Calculated properties

Mn₂Te₅Y₂ (C2/m) | r2SCAN+rVV10 | volume 29.8 Å³ per atom
Na4WSe4S (P-1) | r2SCAN meta-GGA | volume 27.3 Å³ per atom
Ti2Te3 (C2/m) | r2SCAN+rVV10 | volume 25.1 Å³ per atom
Mn₂SiTc (I4/mmm) | r2SCAN meta-GGA | volume 13.2 Å³ per atom
SiY₄Zr (C2/m) | r2SCAN meta-GGA | volume 28.0 Å³ per atom
Bi₂Ca₂ClO₁₂P₃ (P1) | r2SCAN+rVV10 | volume 14.2 Å³ per atom
Hf₂Te₅ (Pmma) | r2SCAN+rVV10 | volume 33.0 Å³ per atom
LaHfSbO5 (P2) | r2SCAN+rVV10 | volume 14.8 Å³ per atom
Cr₂GeInTi₄ (P-4m2) | r2SCAN meta-GGA | volume 16.4 Å³ per atom
La₃Ta₂Zr₅ (P2/m) | r2SCAN meta-GGA | volume 25.8 Å³ per atom
B₂CrN₂WZr₂ (Amm2), no spin | r2SCAN meta-GGA | volume 10.7 Å³ per atom
N₄SiSr₂Zn₂ (P-1) | r2SCAN meta-GGA | volume 15.1 Å³ per atom
Ga₂Sc₃ (Immm) | r2SCAN meta-GGA | volume 20.7 Å³ per atom [measured: Ga2Sc3 (I4/mcm): volume = 20.35 Å³/atom (diffraction)]
Cr₂Mn₃ (I4/mmm) | r2SCAN+rVV10 | volume 13.2 Å³ per atom
La₂O₅Sn₂ (P2₁/m) | r2SCAN+rVV10 | volume 16.9 Å³ per atom
O₆RuTi₂ (Pmn2₁) | r2SCANh | volume 10.4 Å³ per atom